DFT results

According to r2SCAN, ordered Mo₀.₇₅W₀.₂₅O₃ (P1, triclinic) (+3% biaxial strain in the (001) plane) (remark: without LO-TO splitting) has a maximum zone-center phonon frequency (no LO-TO splitting) of 1038 cm^-1. At the HSE06 level, CdZn₅Se₆ (R3m, rhombohedral) (on the lattice of CdZn5S6) shows a theoretical band gap of 2.43 eV. In the lab, unstrained CdZn5Se6 (alloy, F-43m) shows a band gap of 2.43 eV (295 K, free-exciton photoluminescence). According to LDA, V₃Cr₇W₂ (Immm, orthorhombic) has a theoretical band gap of 0.00 eV. At the PET-OMat-S (machine-learned potential) level, Ti₄Ru₃Ag (Pmmm, orthorhombic) (remark: without LO-TO splitting) shows a maximum zone-center phonon frequency (no LO-TO splitting) of 299 cm^-1. At the HISS level, diamond (C) (+2.25% shear strain between [001] and [110]) (remark: without LO-TO splitting) shows a maximum zone-center phonon frequency (no LO-TO splitting) of 1459 cm^-1. In experiments on unstrained C (diamond, Fd-3m), the highest zone-centre phonon is 1332 cm⁻¹ (single crystal, T2g, Raman). At the r2SCAN level, AlAu (Cm, monoclinic) shows a DOS near EF (about ±0.2 eV) of 0.259 states/eV per atom, a direction-averaged ωp of 5.909 eV and a bulk resistivity × MFP, directional mean of 13.97 10⁻¹⁶ Ω m². At the rSCAN level, MoRu₃Ge₂ (P4/mmm, tetragonal) shows a DOS near EF (about ±0.2 eV) of 0.504 states/eV per atom. At the r2SCAN+D3(BJ)-ATM level, Sr₃Ca₃SnS₈ (R3̄m, rhombohedral) (+3% uniaxial strain along [11-20]) shows a V/N of 26.3 A^3/atom.